First-principles data

When ordered BCl0.5Br2.5 in Pm is calculated with GW (G0W0 from r2SCAN), the calculated smallest valence-to-conduction band gap at the same k-point is 7.288 eV. When ZnPb3Se2Te2 in R-3m is calculated with HSE, the calculated smallest valence-to-conduction band gap at the same k-point is 0.886 eV. When TlK2PO4 in Imm2 ((001) in-plane biaxial strain of -1.5%) is calculated with HSE, the calculated smallest valence-to-conduction band gap at the same k-point is 5.027 eV, the strain energy is 2.200 meV per atom and the average in-plane stress (tensile positive) is -1.176 GPa. We ran HSE06@PBE on ordered GeS0.5Se0.5 in Pmn2_1 ((010) in-plane biaxial strain of +1.6%) and found that its calculated smallest valence-to-conduction band gap at the same k-point is 1.854 eV. Measurements on unstrained GeS0.5Se0.5 (alloy, Pnma) find a smallest direct gap of 1.38 eV (polarised absorption and photoreflectance). When ZrMgN2 in I4_1/amd is calculated with HSE, the calculated smallest valence-to-conduction band gap at the same k-point is 1.590 eV and the reciprocal of the direction-averaged inverse hole effective mass is 0.419 m_e. We ran HSE on Ca4Zn2N2AsP in Pm and found that its calculated smallest valence-to-conduction band gap at the same k-point is 1.806 eV. When AlBNP in C2/m (pressure: 5 GPa) is calculated with revM06, the calculated smallest valence-to-conduction band gap at the same k-point is 3.831 eV. When Ta2AlScO8 in I-4 is calculated with r²SCAN, the calculated smallest valence-to-conduction band gap at the same k-point is 4.097 eV. We ran HSE on Ga5AlP4As2 in Cm and found that its calculated smallest valence-to-conduction band gap at the same k-point is 2.196 eV. When coronene (C24H12) (pressure: 4 GPa) is calculated with M06-2X, the calculated smallest valence-to-conduction band gap at the same k-point is 5.079 eV. Experimentally, C24H12 (P21/c) has an optical gap of 2.8 eV (film, 100 nm, electron energy-loss spectroscopy). When ordered Zr0.5Ti0.5O2 in P2_1 (shear strain of +2.25% between the [010] and [001] directions) is calculated with DFT-LDA, the calculated smallest valence-to-conduction band gap at the same k-point is 2.629 eV. In experiments on unstrained Zr0.5Ti0.5O2 (alloy, Pbcn), the band gap is 3.65 eV (diffuse reflectance at room temperature). We ran HSE06+D3 on C6H2Cl2O4 in P21/c (+2% biaxial strain in the (001) plane) and found that its calculated smallest valence-to-conduction band gap at the same k-point is 2.094 eV, its strain energy is 0.397 meV per atom and its average in-plane stress (tensile positive) is 0.383 GPa.